Computed values

MnCo₄Ni₃ (P4̄m2), -1.6% isotropic strain within the (100) plane
functional: PET-OMat-S (machine-learned potential)
V/N: 10.9 Å³ per atom

PtPdSi (P6̄2m), -1.5% isotropic strain within the (0001) plane
functional: DFT (PBE)
V/N: 14.6 Å³ per atom

TiSiO4 (F-43m)
functional: WC
V/N: 20.7 Å³ per atom

Cs₂PbSnI₆ (P4/m), -2% isotropic strain within the (001) plane
functional: DFT (PBEsol)
V/N: 44.9 Å³ per atom

delafossite AgInO₂, -0.5% isotropic strain within the (0001) plane
functional: DFT (PBEsol)
V/N: 14.5 Å³ per atom
lab value: unstrained AgInO2 (R-3m): volume = 14.63 Å³/atom (diffraction)

W₄S₇Se (Pm), -0.8% isotropic strain within the (001) plane
functional: MACE-MPA-0+D3(BJ) (machine-learned potential)
V/N: 17.9 Å³ per atom

normal spinel Mg₂SnO₄, 5 GPa
functional: DFT-LDA
V/N: 10.7 Å³ per atom

Zr6AlSiC4 (P-6m2)
functional: PET-OMat-S (machine-learned potential)
V/N: 15.6 Å³ per atom

CoNiSi₄ (R3̄m), -1% isotropic strain within the (101̄0) plane
functional: DFT (PBEsol)
V/N: 12.5 Å³ per atom

Ba₃Ti₂SnO₉ (Cmmm), -0.75% isotropic strain within the (010) plane
functional: rigid-ion Morse (force field)
V/N: 13.1 Å³ per atom

hcp Sc (P63/mmc), +0.75% biaxial strain in the (10-10) plane
functional: DFT (PBEsol)
V/N: 23.9 Å³ per atom
lab value: unstrained Sc (P63/mmc): volume = 24.97 Å³/atom (diffraction)

Al2Pb (Fm-3m)
functional: DFT (PBE)
V/N: 27.8 Å³ per atom

TiNbN₂ (P4/mmm)
functional: DFT-LDA
V/N: 9.9 Å³ per atom

TlCaCl₃ (Pm3̄m)
functional: r2SCAN meta-GGA
V/N: 30.4 Å³ per atom

Ta₃Nb₅N₈ (P3m1), +3% isotropic strain within the (0001) plane
functional: PET-OMat-S (machine-learned potential)
V/N: 11.6 Å³ per atom

Ru₅Pt (P6̄m2), +0.75% isotropic strain within the (0001) plane
functional: DFT (PBE)
V/N: 14.2 Å³ per atom

Ir₄SiGe₃ (I4mm)
functional: MACE-MPA-0 (machine-learned potential)
V/N: 15.2 Å³ per atom

LuYZrTa (Pmm2), 4 GPa
functional: SevenNet-l3i5 (machine-learned potential)
V/N: 23.7 Å³ per atom

In₆WO₁₂ (R3̄)
functional: SevenNet-l3i5+D3(BJ) (machine-learned potential)
V/N: 12.6 Å³ per atom
lab value: volume = 12.19 Å³/atom (diffraction)

BaZrTe₃ (P6₃/mmc)
functional: DFT (PBE)
V/N: 34.9 Å³ per atom

Ba₂FeWO₆ double perovskite (Fm3̄m)
functional: CHGNet 0.3.0 (machine-learned potential)
V/N: 14.2 Å³ per atom
lab value: volume = 13.46 Å³/atom (diffraction)

Ge₂SbGaSe₅ (P3m1)
functional: DFT-LDA
V/N: 22.1 Å³ per atom

Ba₂Cd₂BiAsF₂ (P4mm), -1% isotropic strain within the (001) plane
functional: DFT (PBE)
V/N: 25.6 Å³ per atom

SnGeSc₄Te₈ (C222)
functional: DFT (PBE)
V/N: 30.2 Å³ per atom

SnZn2O3 (P3m1)
functional: DFT (PBEsol)
V/N: 13.7 Å³ per atom

SiGe (R3m), -1% biaxial strain in the (11-20) plane
functional: GFN1-xTB (tight binding)
V/N: 22.8 Å³ per atom

CoNiAl₂ (Pmn2₁)
functional: BLYP
V/N: 13.5 Å³ per atom

Ni₃Si₅Sb (P3m1)
functional: DFT-LDA
V/N: 14.2 Å³ per atom

Al₂B₄N₅P (Cm), 1.5 GPa
functional: DFT-LDA
V/N: 11.1 Å³ per atom

BaSeO₃ (P2₁/m)
functional: DFT (PBEsol)
V/N: 17.0 Å³ per atom

SbNbAs₂Br₂ (P6̄m2)
functional: PBE+D3(BJ)
V/N: 26.1 Å³ per atom

Co₃NiSi₈ (C2/m), +2.4% isotropic strain within the (100) plane
functional: DFT (PBE)
V/N: 13.3 Å³ per atom